compound	symmetry	case	measured	functional	remark	result
MnAl2O4 spinel	Fd-3m	-	a = 8.271 Å (spinel), density = 4.04 g/cm³ (galaxite, natural mineral)	r²SCAN	-	a-axis lattice constant 8.189 Å; crystal density 4.182 g/cm3; average nearest-neighbor distance ⟨d_NN⟩ 1.935 Å; shortest Al–neighbor distance in the first coordination shell 1.923 Å; longest Al bond length in the first coordination shell 1.923 Å
hexagonal CdTe	-	-	CdTe (F-43m): hole mass = 0.63 m_e, shear modulus = 14.2 GPa, Young's modulus = 36.5 GPa	PBE	-	orientationally averaged effective hole mass (harmonic average) 0.152 m_e; Voigt–Reuss–Hill shear modulus 13.69 GPa; Young's modulus E in the Hill approximation 36.55 GPa; elastic modulus C11 56.15 GPa; elastic modulus C12 29.70 GPa
BaLaPd4As4	C2/m	-	-	PBEsol	-	crystal density 8.430 g/cm3; average nearest-neighbor distance ⟨d_NN⟩ 2.669 Å; a-axis lattice constant 11.21 Å; b-axis lattice constant 4.367 Å; unit-cell edge length c 8.761 Å; β angle of the conventional unit cell 113.1 deg
orthorhombic ZnSb	-	-	a = 6.162 Å (orthorhombic ZnSb, single crystal, 9 K, single-crystal XRD, on the paper's own axes), density = 6.33 g/cm³ (300 K)	PBEsol	-	a-axis lattice constant 6.151 Å; b-axis lattice constant 7.683 Å; unit-cell edge length c 8.058 Å; crystal density 6.528 g/cm3; average nearest-neighbor distance ⟨d_NN⟩ 2.638 Å; shortest Sb–neighbor distance in the first coordination shell 2.638 Å
orthorhombic Ca2ZrTiO6	Amm2	-	-	MACE-MPA-0+D3(BJ) (machine-learned potential)	-	formation energy from the elements -3.3 eV atom⁻¹
hexagonal BiF5	P63/mmc	-	-	HSE06@PBE	-	computed E_gap 4.1 eV
TiTaO4	Cmmm	-	-	PBEsol	-	formation energy from the elements -3.0 eV atom⁻¹
orthorhombic CsSnClI2	Pmmm	-0.5% strain applied along the [010] axis	-	revPBE	-	orientationally averaged effective hole mass (harmonic average) 0.450 m_e; strain energy E_s 0.158 meV atom⁻¹; uniaxial stress σ (positive in tension) -0.197 GPa
beta-Cr2N	P-31m	-	-	PBE	-	N(E) within ~0.2 eV of E_F 1.059 states/eV per atom
NaNbCl6	-	sheet, -3% biaxial strain in its plane	-	HSE06@PBE	-	IP 8.5 eV
rhombohedral Cd2PI	R3m	-0.75% isotropic strain within the (0001) plane	-	PBEsol	doubtful: the gap is so narrow that the bands may be crossed or inverted	computed E_gap 0.0 eV
tetragonal BaCaTi2O6	P4/mmm	+1.5% isotropic strain within the (110) plane	-	r²SCAN	-	a-axis lattice constant 3.943 Å; unit-cell edge length c 7.966 Å; crystal density 4.951 g/cm3; average nearest-neighbor distance ⟨d_NN⟩ 2.119 Å; shortest O–neighbor distance in the first coordination shell 1.921 Å; longest O bond length in the first coordination shell 2.062 Å
In2GeSiO7	Cm	+3.6% biaxial strain in the (001) plane	-	PBE	-	strain energy E_s 16.13 meV atom⁻¹; mean in-plane stress (negative in compression) 5.692 GPa
W2MoS4Se2	-	two-dimensional (2D) nanosheet, biaxial in-plane strain ε = +1%	-	PBEsol	-	average nearest-neighbor distance ⟨d_NN⟩ 2.428 Å; vertical height h between the lowest and highest atoms 3.276 Å; shortest Se–neighbor distance in the first coordination shell 2.519 Å; longest Se bond length in the first coordination shell 2.531 Å
cubic CsLiMoO4	-	-	highest zone-centre phonon = 925 cm⁻¹ (single crystal, stimulated Raman scattering)	r²SCAN	without LO-TO splitting	top zone-centre optical mode 962 cm-1
rhombohedral LiBiO3	R-3	-	-	PBE	-	conduction-band effective mass 0.37 m_e